Simulation summary

HSE06 with spin-orbit coupling run on dilead trioxide (Pb2O3) (P21/c, monoclinic), structure from r2SCAN relaxation finished: calculated smallest direct band-gap energy Eg,dir = 2.14 eV
optB88-vdW run on ZnCr2O4 (Fd-3m) finished: spin moment per Cr atom = 2.34 μB
DFT (PBE) run on AlZrNi2 (Fm-3m, cubic) finished: net spin moment = 0.0 Bohr magnetons per atom
RPBE run on columbite magnesium metaniobate finished: static εr = 27; vs expt.: static permittivity 21.4 (ceramic, microwave frequency)
hybrid DFT (HSE06) run on calcium metatantalate (CaTa2O6) (Pnma, orthorhombic), structure from r2SCAN relaxation (remark: on the structure from r²SCAN, of the electrons alone, at long wavelengths) finished: refractive index n = 2.06, linear birefringence = 0.157
r2SCAN+D4 run on Tl3VS4 (I-43m) finished: calculated smallest direct band-gap energy Eg,dir = 2.16 eV; vs expt.: band gap 1.76 eV (cubic, photoconductivity)
revPBE+D3 run on CuBa2TeO6 (C2/m, monoclinic) (remark: the highest polar mode's) finished: long-wavelength transverse optical (TO) phonon frequency = 642 cm-1
r2SCANh run on EuCdGeS4 (Ama2) finished: calculated energy band gap = 1.4 eV; vs expt.: band gap 2.5 eV
TASK run on PdAg2O2 (Immm, orthorhombic), structure from r2SCAN relaxation finished: calculated energy band gap = 0.6 eV
revPBE, Reuss's bound, as under hydrostatic pressure run on indium orthovanadate (InVO4) (Cmcm, orthorhombic) finished: bulk elastic modulus = 71 GPa; vs expt.: bulk modulus 69 GPa (powder, synchrotron X-ray diffraction in a diamond-anvil cell)
r2SCAN+rVV10 run on orthorhombic perovskite samarium ferrite finished: lattice parameter a = 5.606 Å, lattice constant b = 7.668 Å, lattice constant c = 5.354 Å; vs expt.: a = 5.402, b = 5.591, c = 7.711 Å (orthorhombic perovskite, 300 K, Pbnm setting, powder XRD, on the paper's own axes)
r2SCAN+D4 run on 1T-VSe2 (P-3m1) finished: net spin moment = 0.4 Bohr magnetons per atom